Simulation summary

DFT-PBE gives BiAsO4 (I41/amd, no. 141) a volume of 14.8 Å³/atom. Experimentally, BiAsO4 (P21/c) has a volume of 13.35 Å³/atom (diffraction).
r2SCANh gives K2Sn(CO3)2 (R-3m, no. 166) a volume of 14.6 Å³/atom.
DFT-r2SCAN predicts that FeSb2O6 (P42/mnm, no. 136) has a volume of 11.5 Å³/atom.
DFT-PBE predicts that K3FeO4 (I-42m, no. 121) has a volume of 19.4 Å³/atom. In experiments on K3FeO4 (Pnma), the volume is 17.15 Å³/atom (diffraction).
DFT-r2SCAN gives KRuO2(OH) (I41/amd, no. 141) a volume of 12.4 Å³/atom.
r2SCAN+U predicts that KTi(SO4)2 (C2/m, no. 12) has a volume of 14.2 Å³/atom.
DFT-r2SCAN gives LaWO3 (R-3c, no. 167) a volume of 13.0 Å³/atom.
r2SCAN+U gives Mn2ScRuO6 (R3, no. 146) a volume of 11.1 Å³/atom.